First-principles data

## Cu16Cd7InCmSn7Te24S8 (P1)
r2SCAN+rVV10 results
formation energy: -0.33 eV per atom

## PtPdSi2 (Pmc21)
r2SCAN results
shear modulus: 74 GPa
Young's modulus: 193 GPa

## Pb3CdRu4O14 (C2), (20-1) surface
r2SCAN results
surface energy: 0.94 J/m²

## H2Si2O3 (C2)
r2SCAN+D4 results
energy above competing phases: 27 meV/atom

## NaSr2Co8Al8 (P4/mmm)
r2SCAN results
volume: 16.6 Å³ per atom

## HfMn2Al5 (I4/mmm)
r2SCAN results
volume: 15.2 Å³ per atom

## Ru2LaCa4ICl (I4/mcm)
PBEsol results
formation energy: -0.62 eV per atom

## Mg2BaO3 (Immm)
r2SCAN results
bulk modulus: 117 GPa

## zircon-type ScVO4 (I41/amd)
r2SCAN results
electron self-trapping energy: 0.16 eV
depth of the self-trapped electron's level: 1.06 eV

## AgZnF7 (Imma)
r2SCAN+rVV10 results
density: 4.12 g/cm³
energy above competing phases: 18 meV/atom
cohesive energy: 2.61 eV/atom

## ordered GaTe0.75Se0.25 (P63/mmc)
r2SCAN+rVV10 results
formation energy: -0.47 eV per atom

## Sr3La5Al4Hf4O24 (R3)
r2SCAN results
volume: 12.3 Å³ per atom

## BiEuSr2O6 (P21/c)
r2SCAN results
remark: the magnetic order is undecided
largest atomic moment: 5.94 μB
magnetisation: 0.46 T
lead of parallel spins over the best other order: 1 meV per magnetic atom

## ReRh (Pnma)
r2SCAN results
mean energy of a set of vacancies: 2.66 eV

## Cu3Si2AsSe4 (Cm), (010) face
r2SCAN results
surface energy: 0.33 J/m²

## PaInO3 (Pm-3m)
r2SCAN results
bulk modulus: 146 GPa

## W12Al7TlO48 (P1)
r2SCAN results
volume: 15.6 Å³ per atom

## PbBe2Si2O7 (Pmn21), neutral O vacancy
r2SCAN results
change of the net moment by a vacancy: 0.00 μB

## ordered Ga0.5Al15.5Sb19 (R3), (10-11) face
r2SCAN+rVV10 results
remark: may be polar
surface energy: 0.76 J/m²

## cation-ordered wurtzite WZn3N4
HSE06 results
calculated band gap: 3.83 eV
experimental value: band gap 4.0 eV (powder, diffuse reflectance)

## TiLuO3 (Cc)
HSE06 results
calculated band gap: 1.21 eV

## ordered Cs1.5K1.5Ba2TaO6 (C2/m)
r2SCAN+rVV10 results
shear modulus: 32 GPa
Young's modulus: 82 GPa

## NiDy2Ge6 (Cmce)
r2SCAN results
shear modulus: 73 GPa
Young's modulus: 177 GPa

## KScO2 (P63/mmc)
r2SCAN with spin-orbit coupling, ΔSCF scaled to measurement results
energy of Bi³⁺'s A band in absorption: 3.40 eV

## C15 Cr2Hf, (331) face
r2SCAN results
surface energy: 2.35 J/m²

## GaVO4 (C2221)
r2SCAN+U results
formation energy: -2.22 eV per atom

## CdKAs (Pnma)
r2SCAN+rVV10 results
formation energy: -0.54 eV per atom

## Sn2CaTe4 (R-3m)
r2SCAN+rVV10 results
magnetic moment: 0.00 μB per atom

## CsLuO2 (I-42d)
r2SCAN results
calculated band gap: 3.55 eV

## La7O8Te2 (I4mm)
r2SCAN+D4 results
remark: the magnetic order is undecided
magnetic moment: 0.04 μB per atom

## Ba4SiN4 (P-43n)
r2SCAN+rVV10 results
shear modulus: 15 GPa
Young's modulus: 41 GPa

## Al2La5BaN2 (P4/mmm)
r2SCAN results
bulk modulus: 59 GPa